1. La3CP in Cmcm: DFT (PBEsol) min. optical phonon freq. at Γ (imag. as negative) 45.84 cm^-1
2. BaLaTe2F in P4/nmm: PET-MAD-S 1.6+D3(BJ) (machine-learned potential) arithmetic mean of the Voigt and Reuss shear moduli 23.60 GPa, polycrystalline Young's modulus (Hill) 59.36 GPa, C11 83.34 GPa, C12 27.60 GPa, C13 24.98 GPa, C33 54.03 GPa
3. InAu2Bi in P-1: PET-OMat-S (machine-learned potential) energy relative to the ordered Pmmn structure 7.223 meV/atom
4. TiV3C3 in R3m: PET-MAD-S 1.6 (machine-learned potential) min. optical phonon freq. at Γ (imag. as negative) 107.4 cm^-1
5. Ta2CrRu in P4/mmm: DFT (PBEsol) average volume per atom 14.9 Å3/atom
6. Pt12CuNi2 in I4/m: EAM (force field) average volume per atom 14.1 Å3/atom
7. CaNiN (calcium nickel nitride) in P4/mmm: DFT (PBEsol) average volume per atom 14.5 Å3/atom [observed: CaNiN (P42/mmc): volume 14.98 Å³/atom (diffraction)]
8. BeP2 (beryllium diphosphide) in P21/c, +1% biaxial strain in (010), no Poisson relaxation: hybrid DFT (HSE06) calculated min. direct gap 1.874 eV, strain energy per atom 2.124 meV/atom, mean in-plane stress (negative in compression) 2.171 GPa
9. Co7Pd in P-6m2, -0.5% biaxial strain in the (10-10) plane: DFT (PBEsol) calculated band gap 0.00 eV
10. Pb2Zr3O8 in C2/m, +1.5% biaxial strain in the (010) plane: hybrid DFT (HSE06) a-axis length 12.79 angstrom, lattice constant b 6.414 angstrom, c 5.626 angstrom, mass per unit volume 6.259 g/cc, average nearest-neighbour interatomic distance 2.124 angstrom, shortest O–X distance (X in the first shell) 2.066 angstrom
11. Y6Cu6InGe2 in C2/m, at 5 GPa: DFT (r2SCAN) d_max from Ge to its first coordination shell 2.630 angstrom, ΔV/V -5.456 %
12. Ca2CoO2Cl2 in I4/mmm: r²SCAN+rVV10 mass per unit volume 3.640 g/cc, average nearest-neighbour interatomic distance 2.295 angstrom, a-axis length 3.905 angstrom, c 14.48 angstrom, mean distance between the calcium site and the 4 closest atoms 2.476 angstrom